{"formula": "2H-tin(IV) sulfide", "sg": "No. 164", "xc": "r2SCAN+D3(BJ)", "remark": "doubtful: it includes the strain energy of another functional's geometry", "E − E(I-42d) [meV atom⁻¹]": -101.0}
{"formula": "CaY₆Li", "sg": "No. 187", "xc": "DFT (PBE)", "lattice parameter a [Å]": 7.216, "c [Å]": 5.730, "ρ_calc [g/cm^3]": 3.730, "mean NN distance [Å]": 3.540}
{"formula": "HfFeGe", "sg": "No. 189", "case": "(10-10)-plane biaxial strain: -3%", "xc": "rev-vdW-DF2", "electronic DOS in a window of about ±0.2 eV centered on the Fermi energy [states/eV per atom]": 0.552}
{"formula": "TaMoSe₄", "sg": "No. 59", "case": "(010)-plane biaxial strain: +1.5%", "xc": "PBE+D3(BJ)", "energy relative to the unstrained structure [meV atom⁻¹]": 5.296, "average in-plane stress (tensile positive) [GPa]": 2.826}
{"formula": "AsSbSe₂Te", "sg": "No. 10", "xc": "r2SCAN+D3(BJ)", "formation energy from the elements [eV atom⁻¹]": -0.09}
{"formula": "sodium zinc orthosilicate", "sg": "No. 7", "case": "(001)-plane biaxial strain: +1.2%", "xc": "MACE-MPA-0 (machine-learned potential)", "mean atomic volume [A^3/atom]": 13.3, "experimental value": "unstrained Na2ZnSiO4 (Pc): volume 12.51 Å³/atom (diffraction)"}
{"formula": "Co3NiSi8", "sg": "Cmmm", "case": "-0.5% biaxial strain in the (001) plane", "xc": "DFT-LDA", "electronic DOS in a window of about ±0.4 eV centered on the Fermi energy [states/eV per atom]": 0.263, "energy relative to the unstrained structure [meV atom⁻¹]": 0.724, "average in-plane stress (tensile positive) [GPa]": -1.670}
{"formula": "Mg₄SeTe₃", "sg": "No. 156", "case": "(0001)-plane biaxial strain: -0.5%", "xc": "GW (G0W0@PBE)", "calculated min. direct gap [eV]": 3.333}
{"formula": "In₂Al₂P₃As", "sg": "No. 160", "xc": "GFN1-xTB (tight binding)", "mean atomic volume [A^3/atom]": 24.0}
{"formula": "RuCo₂Ni₂Si₁₀", "sg": "No. 166", "case": "(0001)-plane biaxial strain: +2%", "xc": "GFN1-xTB (tight binding)", "energy relative to the unstrained structure [meV atom⁻¹]": 6.502, "average in-plane stress (tensile positive) [GPa]": 3.347}
{"formula": "Zn₂SSe", "sg": "No. 186", "xc": "optB88-vdW", "mean atomic volume [A^3/atom]": 22.2}
{"formula": "NiPtCd₂Al₈", "sg": "No. 10", "case": "under biaxial strain of +1.5% in the (001) plane, other dimensions fixed", "xc": "MACE-MPA-0 (machine-learned potential)", "energy relative to the unstrained structure [meV atom⁻¹]": 4.572, "average in-plane stress (tensile positive) [GPa]": 2.559}